DFT results

When As$_{4}$Te$_{3}$ [R$\bar{3}$m] is calculated with r2SCAN+D3(BJ), the mean atomic volume is 26 A^3/atom.

We ran MACE-MPA-0 (machine-learned potential) on Ca$_{2}$GeO$_{4}$ [Ama2] and found that its mean atomic volume is 14 A^3/atom. In the lab, Ca2GeO4 (Pnma) shows a volume of 14.46 Å³/atom (295 K, diffraction).

When Na2MgHgF6 [R3] (R3 order with 46% unlike pairs) is calculated with DFT-r2SCAN, the mean atomic volume is 13 A^3/atom.

When W$_{3}$Sn [Pm$\bar{3}$n] is calculated with DFT-r2SCAN, the mean atomic volume is 17 A^3/atom.

When BaAu$_{2}$HfS$_{4}$ [I222] is calculated with PET-OMAD-S (machine-learned potential), the mean atomic volume is 25 A^3/atom.

We ran DFT-r2SCAN on Hf$_{3}$Ga$_{3}$Al$_{2}$ [Pmmm] and found that its mean atomic volume is 18 A^3/atom.

When RuCoCu2Al2 [Fmm2] is calculated with DFT-PBEsol, the mean atomic volume is 13 A^3/atom.

We ran TM on Ga$_{2}$AlN$_{2}$As [P3m1] (remark: doubtful: the cell isn't fully relaxed) and found that its mean atomic volume is 14 A^3/atom.